Calculated properties

When La3Rh4Ge4 (Immm) (pH: 0) is calculated with a Pourbaix diagram (r²SCAN, with tabulated energies of ions and oxides), the Pourbaix decomposition energy at pH 0 and 0.5 V is 2.37 eV/atom, the dissolved plus gaseous atom fraction on an O- and H-free basis (pH = 0, E = 0.5 V) is 64 % and the volume of oxygen-bearing solid decomposition products relative to the original volume at 0.5 V and pH 0 is 0.0.